- Hf2 Mo1 N5 Nb2 (space group I4mm): PET-OMAD-S (machine-learned potential) volume 10.8 Å³ per atom
- KAuS (space group Cmcm), -0.8% uniaxial strain along [001]: PBEsol0 calculated band gap 3.31 eV
- Cd7 Sn1 (space group P4/mmm): DFT-r2SCAN density of states within about 0.2 eV of the Fermi level 0.352 states/eV per atom
- SnGeSi2O8 (space group Pm): MACE-MPA-0 (machine-learned potential) shear modulus (Hill average) 140.2 GPa, Young's modulus (Hill average) 349.2 GPa, Poisson's ratio (Hill average) 0.245, longitudinal speed of sound in a polycrystal 8.735 km/s, transverse speed of sound in a polycrystal 5.076 km/s, elastic Debye temperature 790.4 K
- O4 Si1 Zr1 (space group Cmmm), at 3 GPa: DFT-PBE calculated smallest direct gap 1.419 eV
- trigonal Se (space group P3221), at 4 GPa: PBE+D3(BJ) (remark: without LO-TO splitting) top optical phonon 201 cm⁻¹ [measured: Se (trigonal, P3121) at ambient pressure: highest zone-centre phonon 233 cm⁻¹ (vibrational spectroscopy)]
- O2 Pt1 Rb3 (space group P4<sub>2</sub>/mnm): DFT-PBE energy of formation -0.93 eV per atom
- Ti4STe7 (space group P3m1): MS2 (remark: doubtful: it includes the strain energy of another functional's geometry) energy of formation -0.71 eV per atom
- Al4 N3 P1 (space group Pm), +1.5% biaxial strain in the (001) plane: DFT (LDA) calculated smallest direct gap 0.511 eV
- Ag1 Sn1 (space group P6<sub>3</sub>/mmc): DFT-r2SCAN lowest optical phonon at the zone centre (negative if imaginary) 71.38 cm⁻¹
- B1 In3 Sb4 (space group Pm): PET-OMat-S (machine-learned potential) shear modulus (Hill average) 22.06 GPa, Young's modulus (Hill average) 56.72 GPa
- CuPt-ordered InAlP2 (space group R3m): PW91 calculated band gap 1.40 eV [measured: In0.5Al0.5P (zincblende random alloy, F-43m): smallest direct gap 2.6 eV (film, low-temperature optical absorption)]
- Ag1 Cu2 Ni1 (space group P2): SevenNet-0 (machine-learned potential) volume 13.2 Å³ per atom
- As1 Ni2 O5 (space group I4<sub>1</sub>/amd): PBE+U largest spin moment on one atom 1.660 μB
- Nb1 Se2, two-dimensional structure: DFT-PBE density of states within about 0.2 eV of the Fermi level 0.700 states/eV per atom, mean in-plane Young's modulus of the sheet 71.88 N/m
- Bi1 Si3 (space group Im-3m), +2% biaxial strain in the (001) plane, other dimensions held: DFT-PBEsol (remark: doubtful) mean Fermi velocity 8.826 10⁵ m/s
- Ag1 Cu2 In1 (space group F-43m), at 8 GPa: DFT-PBE calculated band gap 0.00 eV
- CsRbO (space group F-43m): SevenNet-l3i5 (machine-learned potential) energy of formation -0.89 eV per atom
- Co1 Fe1 Ni1 Pt1 (space group Pmmm), -1.5% uniaxial strain along [010]: DFT-PBEsol lattice constant a 3.608 Å, lattice constant b 3.554 Å, lattice constant c 3.703 Å, density 12.89 g/cm³, mean distance to the nearest neighbour 2.532 Å, shortest distance from Pt to its first shell of neighbours 2.532 Å
- Sn (space group Pm-3m), started as Pm-3m: DFT-PBEsol volume 27.9 Å³ per atom [measured: Sn (I41/amd): volume 27.05 Å³/atom (diffraction)]
- O6 Sr2 Ti1 Zr1 (space group Pmm2), on the lattice of Ba2ZrTiO6: DFT-PBEsol calculated smallest direct gap 2.710 eV
- Nb1 O5 Sb1 (space group Cc), -1.6% biaxial strain in the (001) plane: DFT-PBE lattice constant a 12.87 Å, lattice constant b 4.804 Å, lattice constant c 5.572 Å, density 5.827 g/cm³, mean distance to the nearest neighbour 1.921 Å, shortest distance from Sb to its first shell of neighbours 1.947 Å
- Mo3 Ta1 Ti2 (space group Cmmm), +2% biaxial strain in the (001) plane: DFT-PBEsol longest distance from Mo to its first shell of neighbours 3.240 Å, strain normal to the (001) plane -2.174 %
- Se1 Sn1, two-dimensional structure: DFT-r2SCAN electron affinity 3.27 eV
- Nb1 O8 Ta1 V2 (space group C2/m): DFT-PBEsol density of states within about 0.4 eV of the Fermi level 0.525 states/eV per atom, spin polarisation near the Fermi level 78.99 %, largest spin moment on one atom 1.475 μB
- Er1 O4 V1 (space group I-4m2): DFT-PBEsol density of states within about 0.2 eV of the Fermi level 1.009 states/eV per atom, spin polarisation near the Fermi level -96.63 %, largest spin moment on one atom 2.883 μB
- GaAl5As6 (space group Cm), +1% uniaxial strain along [100]: AM05 calculated smallest direct gap 1.048 eV
- Al1 Au1 Cl4 (space group C2/m), at 4 GPa: GW (G₀W₀@PBE) calculated smallest direct gap 3.407 eV
- Au1 Na1 Te1 (space group P6<sub>3</sub>/mmc), +0.5% uniaxial strain along [0001]: DFT-PBE lowest optical phonon at the zone centre (negative if imaginary) 13.46 cm⁻¹
- Al9 Pt2 (space group P2<sub>1</sub>/c), +2.25% biaxial strain in the (001) plane, other dimensions held: DFT-PBEsol mean distance to the nearest neighbour 2.590 Å, shortest distance from Al to its first shell of neighbours 2.556 Å, longest distance from Al to its first shell of neighbours 3.236 Å
- Ge11 Si1 (space group Cm), +1% biaxial strain in the (010) plane, other dimensions held: DFT-PBE calculated band gap 0.00 eV
- B2 O6 Pb1 Sn1 (space group R-3): DFT-PBE mean electron mass 0.50 electron masses